Ta8Au (I4/mmm), (110) surface, 13.6 Å film by DFT-r2SCAN => mean distance to the closest neighbouring atom 2.815 angstrom, vertical distance between the film's topmost and bottommost nuclei 11.29 angstrom, shortest interatomic distance 2.787 angstrom
TaNb7(1 0 0) (I4/mmm), 4.6 Å film by DFT-r2SCAN => mean distance to the closest neighbouring atom 2.680 angstrom, vertical distance between the film's topmost and bottommost nuclei 2.175 angstrom, shortest interatomic distance 2.678 angstrom
CoCu (R-3m) by DFT-PBEsol => density of states within about 0.4 eV of the Fermi energy 0.719 states/eV per atom, spin polarization near the Fermi level -51.33 %, maximum site-projected spin moment 1.691 μB
Li4OBr2(1 0 0) (I4/mmm), 7.8 Å film by HSE12s => theoretical VBM–CBM gap 5.44 eV
gadolinium cuprate (Gd2CuO4) (I4/mmm), (1 0 0) surface plane, 7.7 Å film by HSEsol (remark: doubtful: this k-mesh is coarse for a metal) => vacuum work function 4.46 eV
MgRu2Al3 (P4/mmm), Ca_Mg center, 1 in 9 by HISS (remark: doubtful) => density of states within about 0.4 eV of the Fermi energy 0.154 states/eV per atom
Ca4MgTe5(11-20) (R-3m), 6.6 Å film by DFT-r2SCAN => valence band maximum below the vacuum level 4.19 eV
Li2LaYTe4 (P2/m), Zn substituting for Li (site 2 of 2), 1 in 8 by DFT (LDA) (remark: doubtful: it includes the strain energy of another functional's geometry) => ΔE_sub 2.23 eV
In3AlAs2Sb2 (P1), neutral Sb_In center (site 2 of 3), 32-atom cell by DFT-r2SCAN => average outward breathing displacement of the defect's nearest neighbours 0.122 angstrom, largest displacement of a host atom 0.192 angstrom
SnVPtS6 (Cm) by r²SCAN+D3(BJ) => mean bond length at the Pt site for 6-fold coordination 2.400 angstrom, mean bond length at the V site for 6-fold coordination 2.412 angstrom
SnGe2SiSe4S4 (P2) by DFT-HSE06 => density 3.721 g cm⁻³, mean distance to the closest neighbouring atom 2.252 angstrom, unit cell dimension a 5.783 angstrom, b-axis lattice constant 9.425 angstrom, lattice parameter c 6.027 angstrom, β (conventional cell) 90.24 degrees
PbGe2F6(0 1 0) (C2/m), 13.9 Å film by DFT-r2SCAN => valence band maximum below the vacuum level 6.09 eV
Rh5Ge2Si (Pbam), In_Si center, 1 in 4 by DFT (LDA) => density of states within about 0.4 eV of the Fermi energy 0.541 states/eV per atom
copper metasilicate (CuSiO3) (Pmma), Sn_Si center, 12.5% Sn by DFT-HSE06 (remark: not the ground state) => theoretical largest E_g near the Fermi energy 3.473 eV, theoretical E_LUMO − E_HOMO 3.473 eV, net spin magnetization integrated over the cell 8 μB, maximum site-projected spin moment 0.752 μB; vs experiment: undoped CuSiO3 (dehydrated dioptase, R-3): band gap = 3.52 eV (powder, 300 K, UV-VIS reflectance)
MnCo4Pd (P2/m), Au_Pd center, 1 in 6 by DFT-r2SCAN => ΔE_sub 0.47 eV
Zr3Ti3Au2 (Pmm2), neutral V_Au center (site 2 of 2), 32-atom cell by DFT (LDA) => density of states within about 0.4 eV of the Fermi energy 1.211 states/eV per atom